First-principles data

Q: What does optB86b-vdW give for CaCoCu2O4 (P4/mmm)?
A: The D(E) averaged from about 0.2 eV below to about 0.2 eV above E_F is 0.704 states/eV per atom, the spin polarization P close to the Fermi level is -81.55 % and the largest on-site spin moment is 1.241 μ_B.

Task: estimate the r²SCAN result for monoclinic CaYAu2Li2 (Cm, no. 8).
Answer: calculated bandgap 0.0 eV

Task: estimate the LDA result for HfZr2Pt3Zn3 (Amm2) (remark: doubtful: it includes the strain energy of another functional's geometry).
Answer: heat of formation -0.8 eV atom⁻¹

Q: What does HSE06 give for tetragonal SrMgZnAl2 (I-4m2, no. 119)?
A: The D(E) averaged from about 0.2 eV below to about 0.2 eV above E_F is 0.385 states/eV per atom.

Task: estimate the r²SCAN result for orthorhombic V3Co6Zn2Ga (Immm, no. 71).
Answer: heat of formation -0.2 eV atom⁻¹

Experiment gives PtGe2 (Pnnm) a volume of 17.39 Å³/atom (diffraction).
Task: estimate the PBEsol result for orthorhombic PtGe2 (Pnnm, no. 58).
Answer: cell volume per atom 17 Å3/atom

Q: What does SevenNet-l3i5 (machine-learned potential) give for monoclinic ordered Al0.5Sc0.5N (C2/m, no. 12) (+3% biaxial strain in the (100) plane)?
A: The cell volume per atom is 11 Å3/atom.

Task: estimate the vdW-DF3-opt2 result for orthorhombic HfSiC2 (Pmc2_1, no. 26).
Answer: cell volume per atom 13 Å3/atom

Task: estimate the HSEsol result for cubic PdV (Pm-3m, no. 221).
Answer: cell volume per atom 15 Å3/atom

Task: estimate the HSE06 result for cubic SrAu4Sb (F-43m, no. 216).
Answer: cell volume per atom 22 Å3/atom

Q: What does HSE06 give for rhombohedral Cs3Ag3As2 (R-3m, no. 166) (on the lattice of Cs3Ag3P2)?
A: The calculated smallest direct gap is 2.107 eV.

Q: What does rVV10 give for monoclinic SnTa2S4Se2 (C2/m, no. 12)?
A: The D(E) averaged from about 0.2 eV below to about 0.2 eV above E_F is 0.238 states/eV per atom, the G_Hill is 21.85 GPa, the polycrystalline Young's modulus (Hill) is 55.42 GPa and the ν_VRH is 0.268.